{"compound": "CdBr₂ (cadmium bromide)", "space_group": "P-3m1", "method": "PBE+D3(BJ)", "theoretical density [g/cm3]": 5.168, "⟨dNN⟩ [Å]": 2.800, "lattice constant a [Å]": 4.005, "lattice parameter c [Å]": 18.89, "mean distance d_avg of the 3 nearest atoms from the Br site [Å]": 2.800, "expt.": "CdBr2 (hexagonal): density 5.192 g/cm³"}
{"compound": "InB₃N₂P₂", "space_group": "Pmm2", "method": "PBE+D3(BJ)", "theoretical density [g/cm3]": 3.433, "⟨dNN⟩ [Å]": 1.650, "lattice constant a [Å]": 3.116, "lattice constant b [Å]": 6.560, "lattice parameter c [Å]": 5.615, "mean distance d_avg of the 2 nearest atoms from the In site [Å]": 1.942}
{"compound": "MgCdZnTe₃", "space_group": "P3m1", "method": "PBEsol", "theoretical density [g/cm3]": 6.407, "⟨dNN⟩ [Å]": 2.909, "lattice constant a [Å]": 4.132, "lattice parameter c [Å]": 10.25, "mean distance d_avg of the 6 nearest atoms from the Te site [Å]": 2.935}
{"compound": "In", "space_group": "R-3m", "method": "r²SCAN", "theoretical density [g/cm3]": 7.078, "⟨dNN⟩ [Å]": 3.170, "lattice constant a [Å]": 3.607, "lattice parameter c [Å]": 7.171, "mean distance d_avg of the 6 nearest atoms from the In site [Å]": 3.170, "expt.": "In (tetragonal, I4/mmm): density 7.29 g/cm³ (calculated from X-ray cell)"}
{"compound": "PtGe (platinum monogermanide)", "space_group": "P6₃/mmc", "method": "PBE", "theoretical density [g/cm3]": 12.60, "⟨dNN⟩ [Å]": 2.617, "lattice constant a [Å]": 3.878, "lattice parameter c [Å]": 5.418, "shortest Pt nearest-neighbor distance [Å]": 2.617}
{"compound": "wurtzite gallium arsenide", "method": "PBEsol", "theoretical density [g/cm3]": 5.286, "⟨dNN⟩ [Å]": 2.450, "lattice constant a [Å]": 3.993, "lattice parameter c [Å]": 6.582, "mean distance d_avg of the 4 nearest atoms from the Ga site [Å]": 2.453, "expt.": "a = 3.989, c = 6.564 Å (powder); GaAs (cubic, F-43m): density 5307 kg/m³ (single crystal)"}
{"compound": "MgO (magnesium oxide)", "space_group": "P4₂/mnm", "method": "r²SCAN", "theoretical density [g/cm3]": 2.711, "⟨dNN⟩ [Å]": 1.951, "lattice constant a [Å]": 5.498, "lattice parameter c [Å]": 3.267, "mean distance d_avg of the 4 nearest atoms from the Mg site [Å]": 1.973, "expt.": "MgO (periclase, Fm-3m): density 3.58 g/cm³ (298 K)"}
{"compound": "CsW3O9", "space_group": "P6/mmm", "method": "PBE", "theoretical density [g/cm3]": 7.351, "⟨dNN⟩ [Å]": 2.041, "lattice constant a [Å]": 7.486, "lattice parameter c [Å]": 3.855, "mean distance d_avg of the 12 nearest atoms from the Cs site [Å]": 3.359}
{"compound": "In3PNSb", "space_group": "Imm2", "method": "PBE", "theoretical density [g/cm3]": 5.585, "⟨dNN⟩ [Å]": 2.465, "lattice constant a [Å]": 4.039, "lattice constant b [Å]": 4.197, "lattice parameter c [Å]": 17.93, "mean radius of the first coordination shell around the indium site [Å]": 2.487}
{"compound": "Ni2NCl", "space_group": "P42", "method": "PBE", "theoretical density [g/cm3]": 4.761, "⟨dNN⟩ [Å]": 1.913, "lattice constant a [Å]": 6.913, "lattice parameter c [Å]": 4.871, "mean radius of the first coordination shell around the nickel site [Å]": 1.812}
{"compound": "ordered NiGe₀.₂₅Si₀.₇₅", "space_group": "R3", "method": "PBEsol", "theoretical density [g/cm3]": 7.018, "⟨dNN⟩ [Å]": 2.365, "lattice constant a [Å]": 6.371, "lattice parameter c [Å]": 7.910, "mean distance d_avg of the 13 nearest atoms from the Ni site [Å]": 2.592}
{"compound": "Ga2NP", "space_group": "P-6m2", "method": "rVV10", "theoretical density [g/cm3]": 4.042, "⟨dNN⟩ [Å]": 2.124, "lattice constant a [Å]": 3.680, "mean distance d_avg of the 3 nearest atoms from the Ga site [Å]": 2.124}